r2SCAN gives La2H4S (R-3m) (at 600 K) a phonon frequency at which cumulative κ_lat reaches 50% of the total of 81 1/cm and a phonon frequency at which cumulative κ_lat reaches 90% of the total of 156 1/cm. r2SCAN+rVV10 predicts that IrBr₃ (C2/m) has an enthalpy of formation of -0.4 eV/atom. Measurements on IrBr3 (C2/m) find a formation enthalpy of -33.1 kcal/mol (298 K). r2SCAN+U and HSE06 predicts that BiNi₂ScO₆ (R3) has a high-frequency dielectric constant ε∞ of 4.96, an ionic dielectric constant of 8.40, an index of refraction (n) of 2.23, an optical anisotropy Δn of 0.053, a below-gap reflectance of 0.145 and an optical polarizability of 15.4 Å³ per formula unit. r2SCAN and r2SCAN+rVV10 gives Sr₂AuSb (Fm3̄m) a static k value of 29. r2SCAN gives Tl₂SrO₄ (Pnma) (at 300 K) a median free path ℓ of the phonons that carry heat of 10 nm, a thermal-conductivity-weighted median phonon group velocity of 1.9 km s⁻¹ and a median lifetime of the phonons responsible for heat conduction of 6.3 ps. r2SCAN predicts that Sr₂Cu₆P₅ (I4/mmm) has an electron-phonon coupling parameter λep of 0.39, a share of the total EPC constant due to the three lowest-frequency phonon branches of 35 %, a superconducting Tc of 0.14 K, a superconducting critical temperature Tc (anisotropic calculation) of 0.59 K, a Tc^McMillan of 0.18 K and a critical temperature Tc estimated with the Allen–Dynes equation of 0.18 K. r2SCAN gives Ta₂Te₃ (C2/m) an electron-phonon coupling parameter λep of 0.49, a share of the total EPC constant due to the three lowest-frequency phonon branches of 23 %, a superconducting Tc of 0.56 K, a superconducting critical temperature Tc (anisotropic calculation) of 0.68 K, a Tc^McMillan of 0.66 K and a critical temperature Tc estimated with the Allen–Dynes equation of 0.67 K. r2SCAN gives LaScGe₂O₇ (C2) (remark: signs depend on the cell's orientation) a piezoelectric strain tensor component d34 of -22.3 pC/N and a piezoelectric strain tensor component d36 of 17.9 pC/N. r2SCAN predicts that Zn₂TiO₄ (P4₃22) has an average linear thermal expansivity at room temperature of 8.6 ppm/°C, a mean coefficient of linear thermal expansion from 300 to 1000 K of 10.1 ppm/°C, a fully quasi-harmonic thermal expansion coefficient at room temperature of 8.9 ppm/°C, an average Gruneisen parameter at room temperature of 1.49, a thermal pressure coefficient at room temperature of 4.5 MPa/K and a relative volume increase due to zero-point motion of 0.77 % of volume. In the lab, Zn2TiO4 (alloy, Fd-3m) shows a linear thermal expansion coefficient of 11.7 10⁻⁶/K (293 to 1298 K, high-temperature powder XRD). r2SCAN gives Hf₄Co₇Ge₆ (Im3̄m) (remark: without LO-TO splitting) an ω_max(Γ) of 307 1/cm. r2SCAN+rVV10 predicts that PdN₂F₃ (C2/m) (remark: without LO-TO splitting) has an ω_max(Γ) of 2405 1/cm. r2SCAN predicts that BeCdSn₂P₄ (I4̄) has a largest electro-optic tensor element rij of 2.23 pm/V, a maximum electro-optic figure of merit n³r of 74.4 pm/V and a largest n³r divided by the dielectric constant along the field of 5.86 pm/V. r2SCAN predicts that Sr₄BiO(PO₄)₃ (P2₁/m) has a position of the strongest infrared absorption band of 954 1/cm, an intensity of the strongest IR band of 1975 km/mol, a combined IR intensity of all vibrational modes of 13680 km/mol and an ωLO,max of 1130 1/cm. r2SCAN+U gives olivine MnPO₄ (remark: without LO-TO splitting) an ω_max(Γ) of 1111 1/cm. r2SCAN + spin-orbit coupling gives positive charge carriers (holes) in Bi₄Ti₃O₁₂ (Cc) (remark: The holes are so heavy that they may hop rather than move in bands, which the calculation assumes) a thermopower S with 1e+18 carriers/cm³ at room temperature of 694 μV/K, a thermopower S with 1e+19 carriers/cm³ at room temperature of 496 μV/K, a thermopower S with 1e+20 carriers/cm³ at room temperature of 301 μV/K and a thermopower S with 1e+21 carriers/cm³ at room temperature of 129 μV/K. r2SCAN gives Nb₃AlC₂ (P6₃/mmc) a Nb-projected mean phonon frequency of 216 1/cm, an Al-projected mean phonon frequency of 243 1/cm and a C-projected mean phonon frequency of 599 1/cm.